DFT results

an optimally tuned hybrid (PBE-based, with a spin-orbit correction) predicts that Cd₂Hg₂MgTe₅ (space group Cm) has a theoretical E_g^dir − E_g (optimally tuned hybrid) of 0.00 eV.
r2SCAN gives chalcopyrite AgAlSe2 (space group I-42d) an atomic volume of 24.6 Å^3/atom. Measurements on it find a volume of 23.83 Å³/atom (diffraction).
r2SCAN predicts that a (001) slab of GeSi₃ (space group P4̄m2) (remark: may be polar) has a surface energy γ of 1.35 J m-2.
linear response in r²SCAN gives Nb₂S (space group P4/nmm) (spin-orbit: if heavy) a λ of 0.91.
r2SCAN gives K3BAs2 (space group C2/c) a net magnetic moment μ of 0.00 μB/atom.
r2SCAN predicts that C14 Cr₂Nb has a ΔH_f of 0.17 eV per atom. When Cr2Nb (Fd-3m) is measured, the formation enthalpy is -20.9 kJ/mol.
HSE06 gives CaO₆Sr₅ (space group C2/m) a theoretical smallest direct band-gap energy E_g,dir of 4.95 eV and a bandgap calculated with spin–orbit coupling (SOC) of 4.82 eV.
Boltzmann equation in r²SCAN+U predicts that O₄TaV (space group I4₁md) has a wave-like tunneling fraction of the lattice thermal conductivity at room temperature from the Boltzmann transport equation with r2SCAN+U of 4.52 % and an average frequency-normalised phonon broadening at room temperature from r2SCAN+U Boltzmann transport calculations of 1.73 %.